{"formula": "AsCl₃", "sg": "#148", "case": "under an applied pressure of 2 GPa", "xc": "DSH", "calculated energy band gap [eV]": 5.8}
{"formula": "ordered Hf₂Zr₀.₅Ti₀.₅N₂O₃", "sg": "#8", "case": "under an applied pressure of 6 GPa", "xc": "PET-MAD-S 1.6 (machine-learned potential)", "atomic volume [Å³ per atom]": 13}
{"formula": "Heusler Fe₂MnSi", "case": "biaxial ε_∥ = +3%, (001) plane", "xc": "DFT-LDA", "atomic volume [Å³ per atom]": 10, "expt.": "unstrained Fe2MnSi (Fm-3m): volume 10.92 Å³/atom (diffraction)"}
{"formula": "S₂Sn", "sg": "#166", "case": "under an applied pressure of 4 GPa", "xc": "RS-DDH", "remark": "doubtful: the k-mesh, or the interpolation on it, may be too coarse", "calculated energy band gap [eV]": 2.1, "expt.": "S2Sn (CdI2 type, P-3m1) at ambient pressure: band gap 2.21 eV (single crystal, 300 K, indirect, allowed transitions, optical absorption)"}
{"formula": "Co₂FeGa₃", "sg": "#123", "xc": "PET-OMat-S (machine-learned potential)", "atomic volume [Å³ per atom]": 12}
{"formula": "C₁₆H₃₀Si₂", "sg": "#2", "xc": "rVV10", "hole eff. mass (directional harmonic avg.) [m_e]": 2.876}
{"formula": "CaO₄Ru", "sg": "#88", "xc": "DFT (r2SCAN)", "remark": "not the ground state", "cell parameter a [Å]": 5.202, "length of lattice vector c [Å]": 11.48, "mass density [g/cm³]": 4.386, "mean distance to the closest neighbouring atom [Å]": 1.892}
{"formula": "S₂Sb", "sg": "#12", "case": "biaxial ε_∥ = +1.5%, (001) plane", "xc": "DFT-LDA", "calculated energy band gap [eV]": 0.9}